Simulation summary

r2SCAN run on CuInTe2 (copper indium ditelluride) (I-42d), Ga_{In} defect, 1 in 8 finished: unit-cell parameter a = 6.212 Å, c = 12.42 Å, average distance from the dopant site to its 4 nearest neighbors = 2.681 Å, change in cell volume per atom = -1.235 %
r2SCAN run on Ru5V4Zr (P4/mmm) finished: unit-cell parameter a = 2.977 Å, c = 16.04 Å
r2SCAN run on scheelite-type yttrium vanadate, W_{V} defect, 1 in 4 finished: unit-cell parameter a = 5.081 Å, c = 11.11 Å, average distance from the dopant site to its 4 nearest neighbors = 1.789 Å, change in cell volume per atom = 1.222 %
PBEsol run on AgGa3La2Pt4 (P-4m2) (remark: doubtful: the k-mesh, or the interpolation on it, may be too coarse) finished: unit-cell parameter a = 4.115 Å, c = 11.37 Å
PBEsol run on VCrMnSi (F-43m) finished: unit-cell parameter a = 5.671 Å
r2SCAN run on Ba2InTe4 (P21/m) finished: unit-cell parameter a = 8.384 Å, b = 6.812 Å, c = 9.970 Å
r2SCAN run on C2N2NbTi3 (Pm), Sb_{Nb} defect (next to 4 C and 2 N), 1 in 4 finished: unit-cell parameter a = 6.148 Å, b = 4.338 Å, c = 6.873 Å, average distance from the dopant site to its 6 nearest neighbors = 2.182 Å, change in cell volume per atom = 1.217 %
r2SCAN run on AlB2Ir5Mg2 (P4/mbm) finished: unit-cell parameter a = 9.384 Å, c = 2.922 Å
r2SCAN run on Cr5W (C2/m) finished: unit-cell parameter a = 9.150 Å, b = 2.903 Å, c = 5.797 Å, density ρ = 10.08 g cm⁻³, average nearest-neighbor distance ⟨d_NN⟩ = 2.473 Å, angle between the a and c axes of the conventional cell = 108.3 degrees
r2SCAN run on InIrY4 (F-43m), Ru_{Ir} defect, 1 in 4 finished: unit-cell parameter a = 13.68 Å, average distance from the dopant site to its 6 nearest neighbors = 2.820 Å, change in cell volume per atom = -0.148 %
r2SCAN run on GaPt6Ta (P4/mmm), Mo_{Ta} defect, 1 in 4 finished: unit-cell parameter a = 3.946 Å, c = 7.855 Å, average distance from the dopant site to its 12 nearest neighbors = 2.773 Å, change in cell volume per atom = -0.244 %
r2SCAN run on B6NbSc2 (P6/mmm) finished: unit-cell parameter a = 5.398 Å, c = 3.440 Å, density ρ = 4.737 g cm⁻³, average nearest-neighbor distance ⟨d_NN⟩ = 2.020 Å, mean Sc–neighbor distance (12 nearest neighbors) = 2.494 Å
r2SCAN run on GeNiZr (P4/nmm), As_{Ge} defect, 1 in 8 finished: unit-cell parameter a = 3.841 Å, c = 6.407 Å, average distance from the dopant site to its 9 nearest neighbors = 2.633 Å, change in cell volume per atom = -0.184 %
r2SCAN run on C2Ta3Zn (P63/mmc), Zr_{Ta} defect (6-fold site), 1 in 24 finished: unit-cell parameter a = 3.150 Å, c = 18.58 Å, average distance from the dopant site to its 6 nearest neighbors = 2.303 Å, change in cell volume per atom = 0.616 %
r2SCAN run on CSi5 (P-4m2), Ge_{C} defect, 1 in 8 finished: unit-cell parameter a = 3.633 Å, c = 15.37 Å, average distance from the dopant site to its 4 nearest neighbors = 2.349 Å, change in cell volume per atom = 3.025 %
r2SCAN run on Y8SbAs3Te4 (R-3m) finished: unit-cell parameter a = 8.500 Å, c = 21.26 Å
r2SCAN run on Ni3B (trinickel boride) (I-4) finished: unit-cell parameter a = 8.354 Å, c = 4.149 Å, density ρ = 8.575 g cm⁻³, average nearest-neighbor distance ⟨d_NN⟩ = 2.068 Å, shortest nearest-neighbor distance = 2.042 Å; vs observed: Ni3B (Pnma): density = 8.17 g/cm³ (298 K)
PBEsol run on α-Bi2O3 (P21/c) finished: unit-cell parameter a = 5.856 Å, b = 8.080 Å, c = 7.411 Å, density ρ = 9.540 g cm⁻³, average nearest-neighbor distance ⟨d_NN⟩ = 2.174 Å, angle between the a and c axes of the conventional cell = 112.3 degrees; vs observed: a = 5.849, b = 8.166, c = 7.51 Å (monoclinic alpha, P21/c setting, on the paper's own axes), density = 9200 kg/m³ (bismite, 298 K)
r2SCAN run on Mg15Si (P-6m2) finished: unit-cell parameter a = 6.280 Å, c = 10.20 Å
r2SCAN run on CrSe4SnZn (Imma), Ge_{Sn} defect, 1 in 4 finished: unit-cell parameter a = 7.651 Å, b = 7.681 Å, c = 10.93 Å, average distance from the dopant site to its 6 nearest neighbors = 2.695 Å, change in cell volume per atom = -1.588 %
r2SCAN run on CaGe3Zn4 (P4/mmm), Sn_{Ge} defect (8-fold site), 1 in 12 finished: unit-cell parameter a = 4.339 Å, c = 8.059 Å, average distance from the dopant site to its 8 nearest neighbors = 2.721 Å, change in cell volume per atom = 1.900 %
r2SCAN run on Ag2AlPd2 (I4/mmm) finished: unit-cell parameter a = 2.910 Å, c = 18.32 Å
r2SCAN run on Ti5Nb3N8 (P-1), Mo substituting for Nb (site 1 of 2), 1 in 6 finished: unit-cell parameter a = 3.031 Å, b = 5.272 Å, c = 10.11 Å, average distance from the dopant site to its 6 nearest neighbors = 2.181 Å, change in cell volume per atom = -0.378 %
PBEsol run on Cs3Li3As2 (R-3m), Sn substituting for As, 1 in 8 finished: unit-cell parameter a = 6.448 Å, c = 22.43 Å, average distance from the dopant site to its 3 nearest neighbors = 2.753 Å, change in cell volume per atom = 2.705 %
HSE06 run on Zn3V2O8 (trizinc divanadate) (Cmce), Te_{V} defect, 1 in 4 finished: unit-cell parameter a = 6.152 Å, b = 11.81 Å, c = 8.349 Å, average distance from the dopant site to its 4 nearest neighbors = 1.941 Å, change in cell volume per atom = 4.239 %
HSE06 run on BrI2La (P21/m) finished: unit-cell parameter a = 8.328 Å, b = 4.617 Å, c = 8.585 Å, density ρ = 5.292 g cm⁻³, average nearest-neighbor distance ⟨d_NN⟩ = 3.197 Å, angle between the a and c axes of the conventional cell = 116.0 degrees
r2SCAN run on Sc2ZrPd (P4/mmm) finished: unit-cell parameter a = 3.317 Å, c = 7.542 Å, density ρ = 5.755 g cm⁻³, average nearest-neighbor distance ⟨d_NN⟩ = 2.929 Å, shortest nearest-neighbor distance = 2.840 Å
r2SCAN run on CdPbSe4Zn2 (I-4), Ag_{Pb} defect, 1 in 4 finished: unit-cell parameter a = 6.071 Å, c = 11.70 Å, average distance from the dopant site to its 4 nearest neighbors = 2.662 Å, change in cell volume per atom = -2.908 %
PBEsol run on AsNpTe (P4/nmm), Sb_{Te} defect, 25% Sb finished: unit-cell parameter a = 4.071 Å, c = 8.536 Å, average distance from the dopant site to its 5 nearest neighbors = 3.077 Å, change in cell volume per atom = -1.019 %
r2SCAN run on Sr3Sc2O6 (I4/mmm), Na substituting for Sr (8-fold site), 1 in 9 finished: unit-cell parameter a = 4.053 Å, c = 20.16 Å, average distance from the dopant site to its 8 nearest neighbors = 2.665 Å, change in cell volume per atom = -0.441 %
r2SCAN run on ordered In0.75Ga0.25Te0.125Se0.875, nanosheet finished: unit-cell parameter a = 4.010 Å, b = 13.89 Å, geometric thickness (center to center of the outermost atoms) = 5.396 Å
r2SCAN run on Zr5Al2Sn (Fmmm) finished: unit-cell parameter a = 10.44 Å, b = 10.44 Å, c = 12.56 Å